Simulation summary

DFT-r2SCAN predicts that double perovskite Ba2NiOsO6 has a lead of parallel spins over the best other order of 18 meV per magnetic atom.
r2SCAN+rVV10 predicts that LiO2 (R-3m) has a bulk modulus of 65 GPa.
DFT-HSE06 gives In3BrCl2 (Cmcm) a calculated least direct gap of 1.62 eV.
DFT-r2SCAN predicts that Mg2TcH7 (I4/mmm) has a volume of 7 Å³ per atom.
DFT-r2SCAN gives Hf2O(PO4)2 (C2/m) a volume of 13 Å³ per atom.
DFT-r2SCAN gives Sr2TaO3(BO3) (Cmcm) a net moment of 0.0 μB per atom.
r2SCAN+U gives Mn2FeO2(AsO4) (P-1) a volume of 12 Å³ per atom.
DFT-r2SCAN predicts that CrS3 (Pnnm) has a largest atomic moment of 2.70 μB, a magnetisation of 0.00 T and a lead of parallel spins over the best other order of -14.5 meV per magnetic atom.
G0W0 from r2SCAN (with r2SCAN's spin-orbit coupling added) predicts that CsTl3F4 (Pm) has a calculated least direct gap by G0W0 with spin-orbit coupling of 5.39 eV and a calculated excess of the least direct gap over the band gap by G0W0 with spin-orbit coupling of 0.31 eV.
DFT-r2SCAN gives EuBi2S4 (R-3m) an energy of formation of -1.0 eV per atom.
DFT-r2SCAN predicts that CaBiF7 (C2/c) has a mean voltage with Li down to 1.5 V of 3.91 V, a capacity for Li down to 1.5 V of 351 mAh/g and a change of volume with Li down to 1.5 V of 22 %.
DFT-r2SCAN predicts that Cs2CdTl7 (P42/mcm) has a volume of 36 Å³ per atom.
DFT-PBE gives T2 phase W5SiB2 a bulk modulus of 303 GPa.
r2SCAN+U gives low-temperature NaTiSi2O6 pyroxene a volume of 11 Å³ per atom. Measurements on NaTiSi2O6 (P-1) find a volume of 10.89 Å³/atom (140 K, diffraction).
DFT-PBE predicts that HfMnSi (P-62m) has a net moment of 0.0 μB per atom.
r2SCAN+U predicts that LiMnCl4 (Fdd2) has a largest atomic moment of 3.77 μB, a magnetisation of 0.36 T and a lead of parallel spins over the best other order of 5.3 meV per magnetic atom.